SOGGA predicts that InGa4P5 (space group R3m) has a volume of 20.9 Å³ per atom.

As measured, HfO2 (P21/c) has a volume of 11.53 Å³/atom (diffraction). WC gives monoclinic hafnium dioxide a volume of 11.4 Å³ per atom.